When Zr2Ge2PBr (P4mm) is calculated with GGA-PBE, the V/N is 19.1 Å^3/atom.

When NaMgVO₄ (Cmcm, orthorhombic) is calculated with PET-OMat-S (machine-learned potential), the VRH shear modulus G is 41.54 GPa, the modulus of elasticity (Hill average) is 106.7 GPa, the isotropic Poisson ratio (VRH) is 0.284, the longitudinal sound velocity vl (polycrystalline) is 6.671 km/s, the polycrystalline transverse sound velocity is 3.664 km/s and the Debye characteristic temperature from elastic data is 524.8 K.

We ran r²SCAN on PbTi₂SnO₆ (R32, rhombohedral) (remark: doubtful) and found that its average electron effective mass is 0.79 m₀.

We ran PW91 on LiLaAg₂ (P4/mmm, tetragonal) (under uniaxial strain of +0.8% in the [110] direction) and found that its V/N is 23.6 Å^3/atom.

We ran GGA-PBEsol on Na6ZnS4 (P63mc) and found that its hole effective mass (harmonic mean over directions) is 0.707 m₀.

When VNbO4 (Pmma) is calculated with GGA-PBE, the unit cell dimension a is 6.152 Å, the unit cell dimension b is 3.972 Å, the cell length c is 8.798 Å, the calculated density is 3.210 g cm⁻³ and the mean nearest-neighbor separation is 1.886 Å.

We ran GGA-PBE on TaNb3As2P2 (Cm) (+0.8% uniaxial strain along [100]) and found that its density of states within about 0.2 eV of the Fermi energy is 0.165 states/eV per atom, its energy relative to the unstrained structure is 0.600 meV/atom and its σ_uniaxial (tensile > 0) is 1.537 GPa.

We ran GGA-PBE on ZrW₄Ti₃Si₈ (Pm, monoclinic) (uniaxially strained by +1.5% along [100], zero transverse strain) and found that its magnetization M is 0.01 μ_B/atom.

We ran PBE+D3 on Al5PSb4 (R3m) (remark: doubtful: the gap is so narrow that the bands may be inverted) and found that its average electron effective mass is 0.13 m₀.

When cubic perovskite lead metastannate (pressure 4 GPa, Pm-3m symmetry before optimization) is calculated with PET-OMat-S (machine-learned potential), the V/N is 13.7 Å^3/atom. In the lab, PbSnO3 (Fd-3m) at ambient pressure shows a volume of 15.39 Å³/atom (diffraction).

When niobium subcarbide (P3̄m1, trigonal) ([112̄0]–[0001] shear strain: +1.5%) is calculated with PET-OMAD-S (machine-learned potential), the energy relative to the unstrained structure is 0.357 meV/atom and the tangential stress is 0.510 GPa.

When GeSi₂ (Imm2, orthorhombic) (2 GPa) is calculated with r²SCAN (remark: without LO-TO splitting), the highest phonon wavenumber at q = 0 (without LO–TO splitting) is 500 cm-1.

We ran PET-MAD-S 1.6+D3(BJ) (machine-learned potential) on K2NiF4-type strontium orthotitanate ((100) in-plane biaxial strain of +0.75%) and found that its energy relative to the unstrained structure is 1.356 meV/atom and its half-trace of the in-plane stress tensor (compression negative) is 2.136 GPa.

We ran optB88-vdW on CsTlNb₂O₇ (P4/mmm, tetragonal) (2 GPa) and found that its density of states within about 0.4 eV of the Fermi energy is 0.270 states/eV per atom.

When ZrSiC2 (P3m1) (P3m1 order with 25% unlike pairs) is calculated with WC (remark: doubtful: it includes the strain energy of another functional's geometry), the energy per atom referenced to the P63mc atomic arrangement is -62.40 meV/atom.

We ran rigid-ion Morse (force field) on Ba2SrSn3O9 (Cmmm) and found that its V/N is 13.8 Å^3/atom.

We ran SevenNet-l3i5 (machine-learned potential) on ScInSi₂O₇ (C2, monoclinic) (remark: without LO-TO splitting) and found that its highest phonon wavenumber at q = 0 (without LO–TO splitting) is 1102 cm-1.

When L12 TaRh3 (Pm-3m) is calculated with GGA-PBEsol, the heat of formation is -0.62 eV atom⁻¹.

When fcc niobium metal is calculated with r²SCAN, the density of states within about 0.2 eV of the Fermi energy is 1.345 states/eV per atom and the mean carrier speed at the Fermi energy is 5.376 10⁵ m/s.

We ran GFN1-xTB (tight binding) on an ultrathin sheet of Zr₂TaNbS₄Se₄ (in-plane strain: +0.75%, biaxial) and found that its calculated band-gap energy is 0.00 eV.

When Ga2AlP2Sb (P3m1) is calculated with PET-OMat-S (machine-learned potential), the VRH shear modulus G is 36.74 GPa, the modulus of elasticity (Hill average) is 92.04 GPa, the elastic stiffness coefficient c11 is 114.6 GPa, the elastic stiffness coefficient c12 is 35.67 GPa, the elastic stiffness coefficient c13 is 31.29 GPa and the elastic stiffness coefficient c33 is 132.9 GPa.

We ran GGA-PBEsol on an ultrathin sheet of tungsten sulfoselenide (remark: doubtful) and found that its electron affinity (EA) is 3.63 eV.

When Sn₄As (I4/mmm, tetragonal) is calculated with PBE+rVV10L, the density of states within about 0.2 eV of the Fermi energy is 0.561 states/eV per atom.

When an ultrathin sheet of aluminum oxide chloride is calculated with WC, the heat of formation is -2.44 eV atom⁻¹.

When Sn₂SiGeO₈ (Pmmm, orthorhombic) is calculated with rigid-ion Morse (force field), the incompressibility is 241 GPa.

When an ultrathin sheet of aluminum arsenide is calculated with GGA-PBE, the VBM depth below vacuum is 5.21 eV.

We ran GFN1-xTB (tight binding) on InAlPAs (R3m, rhombohedral) ((0001) in-plane biaxial strain of -1%) and found that its lowest optical phonon frequency at Γ (imaginary shown as negative) is -26.21 cm-1.

We ran LDA on Cs2FCl (P4/mbm) and found that its heat of formation is -2.46 eV atom⁻¹.

When KLiNb2O6 (R3m) (-1.6% biaxial strain in the (0001) plane) is calculated with GGA-PBE (remark: doubtful), the hole effective mass (harmonic mean over directions) is 2.224 m₀.

We ran LAK on Al₂PAs (Cm, monoclinic) (under uniaxial strain of +0.5% in the [100] direction) (remark: doubtful: it includes the strain energy of another functional's geometry) and found that its energy relative to the unstrained structure is -0.435 meV/atom.

We ran GGA-PBEsol on LuScSi2O7 (C2) (at 8 GPa) and found that its calculated band-gap energy is 4.94 eV.

When LiAgGa₂ (Fm3̄m, cubic) is calculated with LDA, the density of states within about 0.2 eV of the Fermi energy is 0.294 states/eV per atom and the mean carrier speed at the Fermi energy is 11.68 10⁵ m/s.